Q: What does SevenNet-l3i5 (machine-learned potential) give for SeTe₂Zn₃ [Cmc2₁, No. 36]?
A: The Voigt–Reuss–Hill shear modulus is 19.66 GPa and the VRH Young's modulus is 51.92 GPa.

Q: What does MACE-MPA-0 (machine-learned potential) give for NiPtRu₂ [P4mm, No. 99] (-1.2% isotropic strain within the (001) plane)?
A: The elastic strain energy is 4.916 meV atom⁻¹ and the mean in-plane stress σ∥ (positive = tensile) is -4.925 GPa.

Task: estimate the DFT (PBE) result for Zr4CN3 [Cmmm] (+2% uniaxial strain along [001]).
Answer: electronic DOS in a window of about ±0.2 eV centered on the Fermi energy 0.295 states/eV per atom, elastic strain energy 5.442 meV atom⁻¹ and σ_uniaxial (tensile > 0) 7.210 GPa

Task: estimate the r2SCAN+rVV10 result for BN [Fmm2] (-2.4% uniaxial strain along [100]).
Answer: volume 8.7 Å3/atom
Measurements on unstrained BN (F-43m) find a volume of 5.91 Å³/atom (diffraction).

Task: estimate the PBE+D3(BJ) result for ordered GaTe₀.₂₅Se₀.₂₅S₀.₅ [P3m1, No. 156] (-3% isotropic strain within the (0001) plane).
Answer: volume 23.4 Å3/atom

Task: estimate the hybrid DFT (HSE06) result for a 2D sheet of zirconium diselenide.
Answer: VBM depth below vacuum 6.00 eV

Q: What does DFT (PBE) give for GaLaSe₃ [R3c, No. 161] (remark: doubtful)?
A: The total-energy difference E − E_R-3c is -58.06 meV atom⁻¹.

Q: What does CHGNet 0.3.0 (machine-learned potential) give for Au₂Mn [I4/mmm, No. 139] (at 5 gigapascals)?
A: The lowest zone-center optical phonon frequency (negative if imaginary) is 76.35 cm-1.

Task: estimate the MACE-MPA-0 (machine-learned potential) result for In₃P₂Sb [Imm2, No. 44] (remark: without LO-TO splitting).
Answer: highest optical phonon frequency at Γ 309 cm-1
Experimentally, In3P2Sb (alloy, F-43m) has a highest zone-centre phonon of 295 cm⁻¹ (film, room-temperature Raman scattering).

Task: estimate the DFT (PBE) result for BaSr2Ti3O9 [Cmmm].
Answer: volume 12.6 Å3/atom

Q: What does LDA+U give for GeMnO₂ [P4mm, No. 99]?
A: The net magnetic moment μ is 1.11 μB per atom.

Task: estimate the DFT (r2SCAN) result for a sheet of MoS2 (+2% uniaxial strain along a shortest lattice vector, other dimensions held).
Answer: VBM depth below vacuum 6.04 eV

Task: estimate the hybrid DFT (HSE06) result for ordered Sc₀.₅Ga₀.₅N [P3m1, No. 156].
Answer: calculated smallest direct gap 3.736 eV

Q: What does DFT (PBEsol) give for ordered Sn₀.₂₅Si₀.₂₅Ge₀.₅ [Cm, No. 8]?
A: The volume is 24.7 Å3/atom.

Q: What does PET-MAD-S 1.6+D3(BJ) (machine-learned potential) give for ordered Ga₁.₅Al₀.₅O₃ [Cm, No. 8] (+2% strain applied along the [010] axis)?
A: The volume is 10.2 Å3/atom.

Q: What does HSEsol give for Sn2ZnO3 [P4/nmm] (at 2 GPa) (remark: doubtful: the step to a band edge, which was taken from another method's bands, may not hold here)?
A: The calculated band gap is 0.00 eV.